We ran SevenNet-0 (machine-learned potential) on tetragonal RbAgC2 (#131) (remark: without LO-TO splitting) and found that its ω_max(Γ) is 1948 cm-1. Experimentally, RbAgC2 (P4/mmm) has a highest zone-centre phonon of 1961 cm⁻¹ (powder, Raman).

We ran PBEsol on rhombohedral NiFe2TiO6 (#146) and found that its lowest zone-center optical phonon frequency (negative if imaginary) is 150.9 cm-1.